## LaAuCu2 (Cmcm)
PBEsol results
cell volume per atom: 18.8 A^3/atom

## Li2TlI2Cl (I-42m)
HISS results
cell volume per atom: 31.0 A^3/atom

## TlCdSbBr6 (P312)
MACE-MPA-0+D3(BJ) (machine-learned potential) results
cell volume per atom: 36.9 A^3/atom

## Ga4Se3S (Pmc21)
HSE06+D3 results
cell volume per atom: 24.3 A^3/atom

## CaFeC (P4/nmm)
PBEsol results
cell volume per atom: 15.6 A^3/atom

## Cu2CdSiS4 (I-42m)
r2SCAN results
cell volume per atom: 19.1 A^3/atom
measured: Cu2CdSiS4 (Pmn21): volume = 19.24 Å³/atom (diffraction)

## Ru2Ni3Pt5Pd2 (Imm2)
HSE06 results
remark: doubtful: the cells may be in different spin or electronic states, so their differences needn't come from the stated change
cell volume per atom: 14.2 A^3/atom

## Ni3AgCu4 (Pmm2)
r2SCAN+rVV10 results
cell volume per atom: 11.6 A^3/atom

## TiRuSi (Pnma)
PET-MAD-S 1.6 (machine-learned potential) results
cell volume per atom: 14.4 A^3/atom
measured: TiRuSi (Ima2): volume = 14.16 Å³/atom (diffraction)

## Hf3NbN4 (C2/c)
PET-OMat-S (machine-learned potential) results
cell volume per atom: 11.5 A^3/atom

## Ca2Ti2SnO8 (C2/m)
r2SCAN results
cell volume per atom: 13.0 A^3/atom

## YLuSi2 (Pm)
HISS results
cell volume per atom: 20.7 A^3/atom